DFT results

AgCu (space group Cmmm) | GGA-PBEsol | lowest optical phonon at the zone centre (negative if imaginary) 79.95 cm⁻¹
Hg2MgS3 (space group Cmc21) | GGA-PBEsol | hole mass (harmonic mean over directions) 0.301 m_e
Ga2Rh3La (space group P6/mmm) | HSE06 hybrid DFT | density of states within about 0.4 eV of the Fermi level 0.384 states/eV per atom
Sn2AuLi2 (space group I41/amd) | PET-OMAD-S (machine-learned potential) | energy of formation -0.5 eV per atom
HgNa2Se2 (space group I4/mmm), Cd incorporated on the Na sublattice (Cd_Na), 1 in 10 | HSE06 hybrid DFT | calculated widest gap near the Fermi level 1.179 eV | calculated gap between filled and empty levels 0.000 eV
PdCo4Mn (space group P2/m), (110) facet, 4.4 Å film | r2SCAN meta-GGA | work function 4.2 eV
Al2InNi3 (space group P4/mmm), (110) facet, 4.1 Å film | GAM | work function 4.5 eV
HfZrAg2, (110) film, about 7 Å thick, with Ti for the outermost Zr | HSE06 hybrid DFT (remark: doubtful) | work function 3.9 eV
SnTeS4 (space group Pmn21) | DSH | calculated widest gap near the Fermi level 1.287 eV | calculated gap between filled and empty levels 1.287 eV
chalcopyrite CuBS2, As incorporated on the B sublattice (As_B), 1 in 10 | DD-RSH-CAM | calculated widest gap near the Fermi level 1.925 eV | calculated gap between filled and empty levels 1.925 eV [expt.: undoped CuBS2 (I-42d): band gap 3.61 eV (powder, UV-Vis diffuse reflectance)]
Sc3GeS2 (space group Immm), (001) facet, 11.2 Å film | HSE06 hybrid DFT | work function 2.5 eV
MoNbN2 (space group P63/mmc) | GGA-PBEsol | volume 10 Å³ per atom
AlZr2N (space group R-3m), (11-20) facet, 4.8 Å film | r2SCAN meta-GGA | work function 3.4 eV
AuPdLaGe2 (space group P4/nmm), (100) facet, 4.4 Å film | HSE06 hybrid DFT | calculated band gap 0.0 eV
NiRuMoW (space group Pmmm) | vdW-DF-cx | density of states within about 0.4 eV of the Fermi level 0.663 states/eV per atom
Rh2Ti2La (space group I4/mmm), (100) facet, 6.4 Å film | r2SCAN+D3(BJ)-ATM+SOC | work function 3.6 eV